PET-OMat-S (machine-learned potential) gives orthorhombic MgPb2S2Se (space group Immm) (remark: without LO-TO splitting) a highest zone-center phonon frequency of 206 cm-1.
DFT-LDA gives chalcopyrite ZnSnAs2 (biaxial ε_∥ = -0.5%, (001) plane) (remark: without LO-TO splitting) a highest zone-center phonon frequency of 255 cm-1.
PET-MAD-S 1.6 (machine-learned potential) gives cubic Li6Ag2B (space group Fm-3m) (remark: without LO-TO splitting) a highest zone-center phonon frequency of 578 cm-1.
r²SCAN gives L11 PtCu (space group R-3m) (biaxial ε_∥ = +4.5%, (11-20) plane) (remark: without LO-TO splitting) a highest zone-center phonon frequency of 185 cm-1.
r²SCAN predicts that Cu2CdSiSe4 (space group Pmn21) (+1% uniaxial strain along [100]) (remark: without LO-TO splitting) has a highest zone-center phonon frequency of 410 cm-1.
SevenNet-0 (machine-learned potential) gives β-Co2As2O7 (space group C2/m) (at 10 GPa) (remark: without LO-TO splitting) a highest zone-center phonon frequency of 884 cm-1.
r²SCAN predicts that trigonal Pb5SnS5Se (space group P3m1) (biaxial ε_∥ = +1.2%, (0001) plane) (remark: without LO-TO splitting) has a highest zone-center phonon frequency of 231 cm-1.
HSE predicts that hcp Al (+2.4% shear, axes [1-100] and [0001]) (remark: without LO-TO splitting) has a highest zone-center phonon frequency of 309 cm-1.
MACE-MPA-0 (machine-learned potential) predicts that hexagonal BaCu2 (space group P6/mmm) (in the unit cell of BaAu2) (remark: without LO-TO splitting) has a highest zone-center phonon frequency of 101 cm-1.
GGA-PBEsol gives orthorhombic CdHg4STe4 (space group Imm2) (remark: without LO-TO splitting) a highest zone-center phonon frequency of 230 cm-1.
GGA-PBEsol predicts that orthorhombic Co4Pt (space group Immm) (in the unit cell of Co4Ni) (remark: without LO-TO splitting) has a highest zone-center phonon frequency of 320 cm-1.
DFT-LDA predicts that antiperovskite Ca3SnO (space group Pm-3m) (remark: without LO-TO splitting) has a highest zone-center phonon frequency of 319 cm-1.
GGA-PBEsol gives hexagonal CuZnAs (space group P6_3mc) (biaxial ε_∥ = +1.6%, (11-20) plane) (remark: without LO-TO splitting) a highest zone-center phonon frequency of 229 cm-1.
GAM predicts that LiClF2 (space group P63/mmc) (remark: without LO-TO splitting) has a highest zone-center phonon frequency of 549 cm-1.
MACE-MPA-0 (machine-learned potential) gives MgCdZn2Se2S2 (space group C2) (-1.5% biaxial strain in the (001) plane) (remark: without LO-TO splitting) a highest zone-center phonon frequency of 328 cm-1.
DFT-LDA gives hexagonal CoTe (space group P6_3/mmc) (remark: without LO-TO splitting) a highest zone-center phonon frequency of 230 cm-1.
r²SCAN gives cubic LaAlBr6 (space group Fm-3m) (remark: without LO-TO splitting) a highest zone-center phonon frequency of 257 cm-1.
rVV10 gives Te2Se (space group P63mc) (remark: without LO-TO splitting) a highest zone-center phonon frequency of 179 cm-1.
HSE gives CoPt2Sn (space group P4/mmm) (remark: not the ground state; doubtful: the run may have ended in a false, metastable or unconverged electronic or spin state; without LO-TO splitting) a highest zone-center phonon frequency of 190 cm-1.
HSEsol gives rhombohedral Ge5Si3 (space group R3m) ([11-20] axis strained uniaxially by +1.2%) (remark: without LO-TO splitting) a highest zone-center phonon frequency of 420 cm-1.
HSE predicts that rhombohedral BaSrAsI (space group R3m) (biaxial ε_∥ = -1.6%, (11-20) plane) (remark: without LO-TO splitting) has a highest zone-center phonon frequency of 151 cm-1.
GGA-PBEsol predicts that triclinic Ba2Ga2TaNbO10 (space group P-1) ((001) plane strained biaxially by +2.4%, remaining dimensions unchanged) (remark: without LO-TO splitting) has a highest zone-center phonon frequency of 846 cm-1.
HSE gives orthorhombic Ru2IrCuAl2 (space group F222) (remark: without LO-TO splitting) a highest zone-center phonon frequency of 402 cm-1.
r²SCAN+D3(BJ) gives InGa5Te3Se3 (space group Cm) (-1% uniaxial strain along [010]) (remark: without LO-TO splitting) a highest zone-center phonon frequency of 294 cm-1.
HSE gives tetragonal LiCdPTe4 (space group I-4) (uniaxial strain ∥ [110]: -2.4%, transverse dimensions constant) (remark: without LO-TO splitting) a highest zone-center phonon frequency of 377 cm-1.
r²SCAN gives β-Sn ([100] axis strained uniaxially by +0.5%) (remark: without LO-TO splitting) a highest zone-center phonon frequency of 126 cm-1. When unstrained Sn (beta-Sn, body-centred tetragonal, I41/amd) is measured, the highest zone-centre phonon is 125.1 cm⁻¹ (300 K, Raman scattering).
r²SCAN gives monoclinic RbKS5 (space group Cm) (remark: without LO-TO splitting) a highest zone-center phonon frequency of 496 cm-1.
DFT-LDA gives cubic CuSn2 (space group Fm-3m) (remark: without LO-TO splitting) a highest zone-center phonon frequency of 134 cm-1.
WC gives tetragonal SrAuZn2Sn (space group I4mm) (remark: without LO-TO splitting) a highest zone-center phonon frequency of 193 cm-1.
PET-OMat-S (machine-learned potential) predicts that cubic CaLaAgCu (space group F-43m) (remark: without LO-TO splitting) has a highest zone-center phonon frequency of 167 cm-1.
GGA-PBEsol gives rhombohedral Sc2S3 (space group R-3c) ((11-20) plane strained biaxially by +1.6%, remaining dimensions unchanged) (remark: without LO-TO splitting) a highest zone-center phonon frequency of 328 cm-1.
r²SCAN gives cubic MgScCu2 (space group Fm-3m) (biaxial ε_∥ = -2%, (111) plane) (remark: without LO-TO splitting) a highest zone-center phonon frequency of 297 cm-1.